ordered Ca2IrCoAl0.5Ga0.5 (space group C2, #5); r2SCAN (remark: doubtful: it includes the strain energy of another functional's geometry); ΔE_f: -0.38 eV per atom
Cu3Co4 (space group I4/mmm, #139), -3% uniaxial strain parallel to [100]; vdW-DF-cx; density of states within about 0.2 eV of the Fermi energy: 1.034 states/eV per atom; spin polarization P close to the Fermi level: -61.37 %; maximum local spin moment: 1.445 Bohr magnetons
FeMn4Ta5 (space group P4/mmm, #123); HSE06; density of states within about 0.2 eV of the Fermi energy: 0.198 states/eV per atom; spin polarization P close to the Fermi level: 9.15 %; maximum local spin moment: 2.126 Bohr magnetons
Ag2Al2S3Te (space group C2), -0.8% uniaxial strain along [001]; HSE06; CBM effective mass: 0.22 m₀
AuPd4 (space group Immm); r2SCAN; ΔE_f: -0.03 eV per atom
Cs3AgGe4 (space group Pmmn); LDA; CBM effective mass: 0.81 m₀
InHf3 (space group P63/mmc, #194); MACE-MPA-0 (machine-learned potential) (remark: without LO-TO splitting); highest optical phonon frequency at Γ: 129 cm^-1
quadruple perovskite Cu3V4YO12; mTASK; magnetization M: 0.10 Bohr magnetons per atom
Hg3STe2 (space group P3m1, #156); GAM; computed band gap: 0.00 eV
LuSbO4 (space group I41/a); r2SCAN+D3(BJ); min. optical phonon freq. at Γ (imag. as negative): 61.63 cm^-1; average ε_∞: 4.241; static refractive index n(0) averaged over directions: 2.059; birefringence Δn (n_e − n_o): -0.046
ordered Zn2SnSe0.5Te2.5 (space group P3m1, #156); HSE06; density of states within about 0.4 eV of the Fermi energy: 0.156 states/eV per atom
BaNa2SiSe4 (space group I-42m, #121); rVV10; orientationally averaged effective hole mass (harmonic average): 0.990 m₀
Sn2InPd3 (space group P6/mmm, #191); PBEsol+DMFT; maximum long-time d-shell magnetic moment in the paramagnetic phase: 0.000 Bohr magnetons; maximum equal-time d-shell moment: 0.685 Bohr magnetons; mass enhancement factor: 1.012
V2MoS8 (space group Cmm2); PBEsol+DMFT; maximum long-time d-shell magnetic moment in the paramagnetic phase: 0.121 Bohr magnetons; maximum equal-time d-shell moment: 1.738 Bohr magnetons; mass enhancement factor: 1.092
MnKRbF6 (space group F-43m, #216), all spins aligned parallel; HSE06; maximum local spin moment: 2.889 Bohr magnetons
ordered WPbS2.5Se1.5 (space group P3m1, #156); HSE06; density of states within about 0.4 eV of the Fermi energy: 0.248 states/eV per atom
Cu3Sn (space group P63/mmc), +1.5% shear strain between [0001] and [11-20]; r2SCAN; avg. NN distance r_NN: 2.607 Å; minimum first-shell distance around Cu: 2.572 Å; maximum first-shell bond length around copper: 2.969 Å
Cd2Ti6C (space group Fm-3m, #225); PBEsol; magnetization M: 0.11 Bohr magnetons per atom
Cd3Hg3SSe5 (space group P3m1, #156); r2SCAN; ΔE_f: -0.48 eV per atom
ordered W0.5Mo0.5Se0.75Te1.25 (space group Cm, #8), under 2 GPa pressure; r2SCAN+rVV10; computed E_g^dir: 1.077 eV
Zn6SSe2Te3 (space group Pm, #6), (001) in-plane biaxial strain of -3%; PBEsol; orientationally averaged effective hole mass (harmonic average): 0.213 m₀; E_strained − E_unstrained: 17.84 meV per atom; average in-plane stress (tensile positive): -3.891 GPa
Al6MnCa (space group P4/mmm, #123); MACE-MPA-0 (machine-learned potential) (remark: doubtful: it relaxed to a cell whose proportions differ from the given one's by over 8%); average volume per atom: 19.3 Å³ per atom
Sr2PtCu (space group P63/mmc), -3% biaxial strain in the (0001) plane; PBEsol; average volume per atom: 29.7 Å³ per atom
W2RuNi2Si4 (space group P3m1); OFR2; computed band gap: 0.00 eV
GeH2Br2 (space group C2/m); HSE06+BSE; E_b^exc of the direct-exciton ground state: 0.505 eV; n at 589 nm including e–h interaction: 2.516
La4PtO8 (space group Cmmm); r2SCAN (remark: doubtful); orientationally averaged effective hole mass (harmonic average): 9.234 m₀
Co4Y2Si3P (space group P4mm, #99); PET-OMat-S (machine-learned potential); shear modulus (VRH average): 92.63 GPa; Young's modulus (Voigt–Reuss–Hill average): 229.4 GPa; C11: 250.6 GPa; C12: 79.16 GPa; C13: 103.1 GPa; C33: 243.2 GPa
Pd3Mg (space group Pmmn, #59); EAM (force field); average volume per atom: 16.2 Å³ per atom
MgScRhPt (space group P4/nmm); SG4; density of states within about 0.4 eV of the Fermi energy: 0.358 states/eV per atom
hexagonal palladium silicide, (10-10) in-plane biaxial strain of -2%; PBEsol; average volume per atom: 13.7 Å³ per atom [experimental value: unstrained Pd2Si (P-62m): volume = 13.94 Å³/atom (diffraction)]
CrCa2O3I (space group P4/nmm, #129); r2SCAN+rVV10; orientationally averaged effective hole mass (harmonic average): 3.204 m₀; shear modulus (VRH average): 36.39 GPa; Young's modulus (Voigt–Reuss–Hill average): 89.71 GPa; C11: 187.9 GPa; C12: 51.52 GPa; C13: 20.03 GPa
CaPdSnGe (space group R3m); vdW-DF2; density of states within about 0.2 eV of the Fermi energy: 0.470 states/eV per atom; avg. Fermi velocity v_F: 5.118 10⁵ m/s